Simulation summary

With HSE06@PBE, we obtain for O3PbRb2 (Cmc21) a computed band gap of 2.58 eV.
Calculations on Mo3WS8 (Pmm2) (-1.6% biaxial strain in the (010) plane) with rev-vdW-DF2 (remark: doubtful) yield a mean electron effective mass of 0.67 electron masses.
With r2SCAN+rVV10, we obtain for MnP-type PtSi a density of states within about 0.2 eV of the Fermi level of 0.215 states/eV per atom.
With rSCAN, we obtain for HfSc3N4 (Pm-3m) a density of states within about 0.2 eV of the Fermi level of 0.140 states/eV per atom.
Calculations on BiO6Sc3 (R-3) (ordering with R3 symmetry, 12% of pairs unlike) with DFT-PBEsol yield a formation energy of -3.00 eV per atom.
With DFT-PBEsol, we obtain for wurtzite GaP (P63mc) (+0.8% uniaxial strain along [11-20]) a volume of 20.2 Å³ per atom. When unstrained GaP (F-43m) is measured, the volume is 20.24 Å³/atom (diffraction).
With GFN1-xTB (tight binding), we obtain for an isolated sheet of MoNbS4 (isotropic in-plane strain of +1%) a density of states within about 0.2 eV of the Fermi level of 0.848 states/eV per atom, an energy relative to the unstrained cell of 2.021 meV/atom and a mean in-plane stress, positive in tension of 0.904 N/m.
Calculations on Ca5CdO6 (Cm) with PBE+D3(BJ) (remark: doubtful: it includes the strain energy of another functional's geometry) yield a formation energy of -2.70 eV per atom.
Calculations on an isolated sheet of MoS2 with DFT-PBEsol yield an ionization potential of 5.93 eV.
With DFT (r2SCAN), we obtain for GeSi7 (Amm2) a volume of 20.4 Å³ per atom.
Calculations on O8Ti2VW (C222) with SevenNet-0 (machine-learned potential) (remark: doubtful: it relaxed to a cell whose proportions differ from the given one's by over 8%; without LO-TO splitting) yield a highest zone-center phonon frequency of 811 cm⁻¹.
With DFT-PBE, we obtain for ceria (CeO2) (Fm-3m) a volume of 13.6 Å³ per atom. As measured, it has a volume of 13.18 Å³/atom (298 K, diffraction).
With PET-OMAD-S+D3(BJ) (machine-learned potential), we obtain for Br6CdHf (R3) an elastic constant C44 of 7.84 GPa and a Poisson's ratio (Hill average) of 0.251.
Calculations on CoPd2NiGe4 (Pm) (-0.75% uniaxial strain along [001]) with DFT (LDA) yield a volume of 14.0 Å³ per atom.
Calculations on CdHgAsCl (P3m1) (at 1 GPa) with DFT (r2SCAN) yield a density of states within about 0.2 eV of the Fermi level of 0.136 states/eV per atom.
Calculations on Hf3CrC2N2 (P4mm) (-0.5% biaxial strain in the (001) plane) with DFT-PBE yield a volume of 11.5 Å³ per atom.
With PET-OMAD-S+D3(BJ) (machine-learned potential), we obtain for Ga3InS3Se (P3m1) an elastic constant C44 of 12.71 GPa and a Poisson's ratio (Hill average) of 0.267.
Calculations on Ce3O8Zr (C2/m) (P = 10 GPa) with DFT-PBEsol (remark: without LO-TO splitting) yield a highest zone-center phonon frequency of 610 cm⁻¹.
Calculations on Au2ZnIn (P-6m2) (at 0.5 GPa) with DFT (LDA) yield a lattice constant a of 3.885 Å, a lattice constant c of 17.67 Å, a density of 12.38 g/cm³, a mean distance to the nearest neighbour of 2.669 Å and a mean distance from the Zn site to its 6 nearest neighbours of 2.621 Å.
With DFT (r2SCAN), we obtain for Fe2S3 (R-3c) ([0001] axis strained uniaxially by +1.5%) a volume of 13.9 Å³ per atom.
With DFT (r2SCAN), we obtain for LiO3Zn2 (C2/c) ([010] axis strained uniaxially by -0.8%) a longest distance from Li to its first shell of neighbours of 2.157 Å.
Calculations on Al5GaP6 (P31m) ((0001) in-plane biaxial strain of -1.6%) with DFT-PBE (remark: without LO-TO splitting) yield a highest zone-center phonon frequency of 444 cm⁻¹.
Calculations on double perovskite Ca2O6SiTi ((001) in-plane biaxial strain of +3%) with PET-OMat-S (machine-learned potential) yield an energy relative to the unstrained cell of 19.58 meV/atom and a mean in-plane stress, positive in tension of 9.423 GPa.
Calculations on LuNbO4 (P-4m2) (at 4 GPa) with DFT-PBEsol yield a volume of 10.8 Å³ per atom.
Calculations on an isolated sheet of AsSbSeTe2 with WC yield a computed smallest direct gap of 0.842 eV.
Calculations on NiO2 (R-3m) (started as R-3m) with vdW-DF2 yield an energy relative to the I4/m structure of -31.41 meV/atom.
With DFT (r2SCAN), we obtain for MgZn2-type Os2Zr ((0001) in-plane biaxial strain of +2.4%) a density of states within about 0.4 eV of the Fermi level of 0.905 states/eV per atom and a mean in-plane stress, positive in tension of 9.205 GPa.
With revPBE, we obtain for AgInPdRe (F-43m) a lowest optical phonon at the zone centre (negative if imaginary) of 99.91 cm⁻¹.
Calculations on Au3Bi3In2Sn (P3m1) with DFT (LDA) yield a volume of 25.5 Å³ per atom.
Calculations on 8H-SiC (P63mc) with DFT-PBEsol yield a lattice constant a of 3.081 Å, a lattice constant c of 20.15 Å, a density of 3.216 g/cm³ and a mean distance to the nearest neighbour of 1.887 Å. In the lab, SiC (P63mc) shows a = 3.079, c = 20.147 Å (8H, 300 K). In the lab, SiC (hexagonal, P63mc) shows a density of 3.21 g/cm³ (293 K).
Calculations on Li16Ta2N8O (R-3) (+0.75% biaxial strain in the (0001) plane) with DFT-PBE yield a volume of 9.8 Å³ per atom.
With DFT (r2SCAN), we obtain for GeIrPd5Si2 (Amm2) (+3% (010) biaxial strain, out-of-plane dimension fixed) a mean distance to the nearest neighbour of 2.444 Å, a shortest distance from Si to its first shell of neighbours of 2.329 Å and a longest distance from Si to its first shell of neighbours of 3.160 Å.